Simulation summary

compound  space group  case  functional  remark  result  experimental value
cuprite (Cu2O)  -  (110)-plane biaxial strain: +2%  PET-OMAD-S+D3(BJ) (machine-learned potential)  -  V/N 12.2 Å^3/atom  unstrained Cu2O (Pn-3m): volume = 12.97 Å³/atom (diffraction)
Ti6MoAlC4  P-6m2, no. 187  -  SOGGA  -  V/N 12.2 Å^3/atom  -
ordered Hg0.2Mg0.8S0.2Te0.8  R3m, no. 160  -  PET-MAD-S 1.6 (machine-learned potential)  -  formation energy per atom -0.98 eV/atom  -
LaRhP  P-6m2, no. 187  -  TPSS  -  formation energy per atom -1.19 eV/atom  -
Rb2LaScS4  P-3m1, no. 164  at the lattice parameters of Rb2YScS4  HSE06  -  calculated energy gap 2.82 eV  -
Sr4Ti3O10  I4/mmm, no. 139  (110)-plane biaxial strain: -0.8%  PBEsol  -  V/N 12.3 Å^3/atom  -
MnGe4S2Se3  R3m  -  r2SCAN  not the ground state  maximum atom-resolved spin moment 4.428 Bohr magnetons  -
PdAuIn2  P-3m1, no. 164  -  HSE06  -  V/N 21.4 Å^3/atom  -